Simulation summary

Formula & Space group & Case & Theory & Remark & Result & lab value \\
\hline
HfWN2 & #174 & (0001) biaxial strain, ε = +2.4% & DFT (PBE) & - & V/N 12.1 Å^3/atom & - \\
GaAl2 & #139 & uniaxially strained by -0.8% along [100] & SCAN & doubtful: the k-mesh, or the interpolation on it, may be too coarse & density of electronic states g(E) within roughly 0.2 eV on either side of the Fermi level 0.329 states/eV per atom; mean Fermi velocity ⟨vF⟩ 13.75 10⁵ m/s & - \\
TaWMo2P4 & Pmm2 & - & DFT (PBE) & - & length of lattice vector a 3.260 Å; b lattice parameter 6.470 Å; c-axis length 11.31 Å; density ρ 9.477 g/cm³; average nearest-neighbor distance 2.473 Å & - \\
K3TaNb2O9 & Cm & - & DFT (PBEsol) & - & electron effective mass m* 0.51 mₑ & - \\
ordered Zn0.25Cd0.75Se0.5Te0.5 & #156 & - & SevenNet-0 (machine-learned potential) & - & V/N 31.4 Å^3/atom & - \\
KPbCl3 & Pm-3m & - & DFT (PBEsol) & - & bulk modulus B0 25 GPa & - \\
zinc-blende CdS & F-43m & - & BLYP & - & isotropic shear modulus μ (Hill approximation) 17.69 GPa; Young's modulus (Voigt–Reuss–Hill average) 47.13 GPa; stiffness matrix element C11 60.56 GPa; stiffness matrix element C12 39.96 GPa; stiffness matrix element C44 25.40 GPa & CdS (P63mc): Young's modulus = 45 GPa; CdS (hexagonal, P63mc): shear modulus = 15 GPa (polycrystal, 293 K) \\
ordered Mg0.25Cd0.25Hg0.5Te & #25 & uniaxially strained by -1.5% along [001] & DFT (PBE) & doubtful: the gap is so narrow that the bands may be inverted & electron effective mass m* 0.02 mₑ & - \\
MgCdZnO3 & #156 & - & DFT (PBEsol) & - & lowest zone-centre optic mode frequency (negative when imaginary) 103.8 cm⁻¹ & - \\
TiWSi4 & #22 & (001) biaxial strain, ε = +1.6% & PET-OMAD-S (machine-learned potential) & - & V/N 13.8 Å^3/atom & - \\
rock-salt ScN & Fm-3m & - & DFT (PBE) & - & V/N 11.5 Å^3/atom & volume = 10.94 Å³/atom (diffraction) \\
IrCo2NiAl4 & #123 & - & PET-OMat-S (machine-learned potential) & - & lowest zone-centre optic mode frequency (negative when imaginary) 96.03 cm⁻¹ & - \\